formula, space group, case, method, remark, result, measured
PbSi3C2Ge2, Cmm2, -1% uniaxial strain along [001], PET-MAD-S 1.6 (machine-learned potential), -, volume per atom 16.9 A^3/atom, -
vacancy-ordered double perovskite rubidium hexachlorotellurate(IV), -, -, PET-OMat-S (machine-learned potential), without LO-TO splitting, highest optical phonon frequency at Γ 279 cm⁻¹, "highest zone-centre phonon = 300 cm⁻¹ (powder, Raman)"
Bi2S3, -, "sheet, +3.6% biaxial strain in its plane", DFT-PBEsol, -, wavenumber of the lowest-lying optical phonon at the Brillouin zone centre (negative if imaginary) 39.47 cm⁻¹, -
Sc2Ti2O7, Fd-3m, -, PBE0, -, computed lowest direct band-gap energy E_dir 4.673 eV, -
MnFe3, Pmm2, +1.6% biaxial strain in the (010) plane, PW91, -, volume per atom 10.5 A^3/atom, -
Ir2WTiO8, Pm, -, DFT-PBE, -, computed bandgap energy 0.00 eV, -
Li2HgSiTe4, I-42m, -, DFT-PBE, -, computed bandgap energy 0.90 eV, -
Ti6IrAg, Pm-3, -, revTPSS, -, computed bandgap energy 0.00 eV, -